How well do first-principles methods describe C4H6CuO6 (P21/c)?

Volume. Calculations give 8.74 Å³/atom with r2SCAN+rVV10. Measurements give 9.67 Å³/atom (293 K, diffraction).